crystal & symmetry & system & experiment & method & V/N [A^3/atom] \\
\hline
KAlSn₂O₆ & P4/mmm & - & - & MACE-MPA-0 (machine-learned potential) & 13.1 \\
Zn₃S₂Te & I4̄m2 & under biaxial strain of -4.5% in the (001) plane & - & SevenNet-0 (machine-learned potential) & 22.3 \\
RuAl2 & P4/mmm & - & - & MACE-MPA-0 (machine-learned potential) & 16.8 \\
AlCu & P6̄m2 & - & AlCu (C2/m): volume = 14.03 Å³/atom (diffraction) & LDA & 12.8 \\
CrVO4-type PVO₄ & Cmcm & without spin polarization & PVO4 (Cmcm): volume = 10.65 Å³/atom (diffraction) & r²SCAN & 10.1 \\
Si (elemental silicon) & C2/m & uniaxial [100] strain of +2.4% & unstrained Si (Fd-3m): volume = 20.02 Å³/atom (300 K, diffraction) & PBE & 21.6 \\
In₃GaSe₃S & P3m1 & under biaxial strain of +1% in the (0001) plane & - & PET-MAD-S 1.6+D3(BJ) (machine-learned potential) & 27.7 \\
In₂Ga₂AlAs₅ & R3m & under biaxial strain of +3% in the (0001) plane & - & PET-MAD-S 1.6 (machine-learned potential) & 26.2 \\
Sn₃Ge₃N₈ & Pm & under biaxial strain of +0.75% in the (100) plane & - & PBE & 15.0 \\
Pb₃HfF₁₀ & Pmmm & - & - & LDA & 13.2 \\
Sn₂TiSiO₈ & Cmm2 & - & - & rigid-ion Morse (force field) & 10.6 \\
B1 zinc monoxide & - & - & ZnO (P63mc): volume = 11.90 Å³/atom (293 K, diffraction) & CHGNet 0.3.0 (machine-learned potential) & 10.2 \\
rhombohedral elemental antimony & - & under 2 GPa pressure & Sb (R-3m) at ambient pressure: volume = 29.96 Å³/atom (4 K, diffraction) & PBEsol & 28.7 \\
AgSbSe₂ (silver antimony diselenide) & P4/mmm & uniaxial [110] strain of +1.5% & - & r2SCAN+D4 & 23.4 \\
Zr₂CN & Pmmn & - & - & PBEsol & 12.3 \\
Mg₂Lu & P6₃/mmc & - & - & MACE-MPA-0 (machine-learned potential) & 25.4 \\
W₃MoO₁₂ & P4mm & under biaxial strain of -0.75% in the (001) plane & - & PBEsol & 13.8 \\
CdN₂ & I4/mmm & - & - & r²SCAN & 53.1 \\
AlGaAs₂ & Cm & Cm chemical order, 50% hetero-pairs & - & GFN1-xTB (tight binding) & 22.8 \\
Ba₂ZrTiO₆ & Pmm2 & - & - & PBE & 14.3 \\
YAlO₃ (yttrium monoaluminate) & R32 & - & YAlO3 (P63/mmc): volume = 12.34 Å³/atom (diffraction) & PBE & 11.7 \\
Sb₃GaO₄S₂ & Amm2 & under 8 GPa pressure & - & PET-OMat-S (machine-learned potential) & 14.5 \\
GaAlSe₃ & R32 & - & - & LDA & 20.5 \\
MgZn₅S₆ & P3m1 & - & - & LDA & 19.2 \\
BaCaSb4 & Pm & - & - & PBE & 32.8 \\
CaCoCl₅ & C2/c & - & - & PBEsol & 22.1 \\
MgZr₂O₅ & Cmcm & - & - & PBEsol & 13.4 \\
Zn₄SeTe₃ & R3m & uniaxial [0001] strain of -0.75% & - & PBE & 27.9 \\
InP & P-6m2 & - & InP (F-43m): volume = 25.41 Å³/atom (diffraction) & vdW-DF-cx & 21.8 \\
In₂Te₅ (diindium pentatelluride) & I4/m & - & In2Te5 (C2/c): volume = 35.19 Å³/atom (diffraction) & PET-OMat-S (machine-learned potential) & 36.9 \\
Li2CoMn3O8 & R-3m & +1% uniaxial strain along [11-20] & - & PBE & 9.6 \\
Sc₂InAl₂N₅ & C2/m & under biaxial strain of -1% in the (010) plane & - & PBEsol & 10.2 \\